First-principles data

1. BeZnAt4 (C2): HSE06+D3 largest normal-mode wavenumber at the simulation cell's Brillouin-zone center 415.7 cm^-1, alloy formation enthalpy from the Ibam parent compounds BeAt2 and ZnAt2 7.080 meV atom⁻¹
2. Na3BrF2 (P-3m1): LDA (remark: without LO-TO splitting) highest optical phonon frequency at Γ 322 cm^-1
3. TaW5Li4 (Cmmm): MACE-MPA-0 (machine-learned potential) volume 16.0 Å³/atom
4. YHfGe (P4/nmm): r2SCAN ρλ along the c-axis 64.08 10⁻¹⁶ Ω m²
5. BaCaGa4O8 (Imm2), under an applied pressure of 10 GPa: r2SCAN a-axis lattice constant 7.956 angstrom, b-axis lattice constant 8.971 angstrom, unit-cell parameter c 5.008 angstrom, ρ_calc 5.428 g/cm³, average nearest-neighbour interatomic distance 1.914 angstrom, d_min(Ba–first shell) 2.678 angstrom [experiment: BaCaGa4O8 (Imm2): a = 8.254, b = 9.208, c = 5.161 Å (293 K, diffraction, on the paper's own axes)]
6. Al7As2Sb5 (R3m): PBEsol volume 27.3 Å³/atom
7. Au3Ag2Sn (R32), lattice fixed to that of Au3In2Sn: PBEsol ρλ along the c-axis 15.28 10⁻¹⁶ Ω m²
8. Ba2MgAu (P3m1): LDA (remark: doubtful) mean Fermi velocity ⟨vF⟩ 2.298 10⁵ m/s
9. La3AuGa2 (P4/mmm): HISS volume 27.2 Å³/atom
10. Zn2As2O7 (C2/c): r2SCAN static dielectric constant 8.8
11. CsIO3 (R3m): LDA calculated bandgap 1.83 eV [experiment: band gap = 4.2 eV (powder)]
12. eta-AuSn4 (Ccce), [001] axis strained by +1.6%, remaining dimensions unchanged: MACE-MPA-0 (machine-learned potential) (remark: without LO-TO splitting) highest optical phonon frequency at Γ 117 cm^-1